K3Cl2Br in No. 139 / PBE / bulk modulus: 16 GPa
LuTaO4 in No. 65 / PBEsol / bulk modulus: 195 GPa
fluorite-type PtAl2 in Fm-3m, +2% biaxial strain in the (001) plane / PBE / volume: 17.8 Å³/atom; vs expt.: unstrained PtAl2 (Fm-3m): volume 17.20 Å³/atom (diffraction)
Bi3V3N8 in No. 6, +2.4% [100] uniaxial strain / PBE / mean electron mass: 0.77 m_e
CdS in No. 216, at the lattice parameters of CdSe / PBE (remark: doubtful) / static permittivity: 13.8; vs expt.: unstrained CdS (P63mc): static permittivity 9.53 (300 K, for longitudinal acoustic mode)
zinc-blende Si0.5Ge0.5, ε_biax = +0.8% in the (001) plane / GW (G0W0 from PBE) / calculated smallest direct gap: 2.404 eV
ZrSi2O6 in No. 21, under 3 GPa / GLLB-SC / calculated band gap: 9.18 eV
Pb3HfZr2O9 in No. 156, ε_biax = +3% in the (0001) plane / PBEsol (remark: doubtful) / hole mass (harmonic mean over directions): 0.871 m_e
WVS2Se2 in No. 164, at the lattice parameters of WMoS2Se2 / LDA / calculated band gap: 0.00 eV
ordered W0.5Mo0.5 in No. 65 / LDA / lowest optical phonon at the zone centre (negative if imaginary): 142.8 cm⁻¹
3R-CuInO2, ε_biax = +1.5% in the (0001) plane / r2SCAN / lowest optical phonon at the zone centre (negative if imaginary): 127.4 cm⁻¹
PbSi2CGe2 in No. 44 / r2SCAN (remark: doubtful: it includes the strain energy of another functional's geometry) / energy of formation: 0.44 eV/atom
Zr4CoAu in No. 97, under +1.2% shear between [100] and [001] / EAM (force field) / energy relative to the unstrained cell: 0.307 meV/atom / shear stress: 0.403 GPa
Ca4BiAs in I4mm, at 2 GPa / r2SCAN / volume: 28.9 Å³/atom
WZ InP / PBEsol / volume: 25.3 Å³/atom; vs expt.: InP (F-43m): volume 25.27 Å³/atom (diffraction)
TiMoC in P3m1 / MACE-MPA-0 (machine-learned potential) / bulk modulus: 269 GPa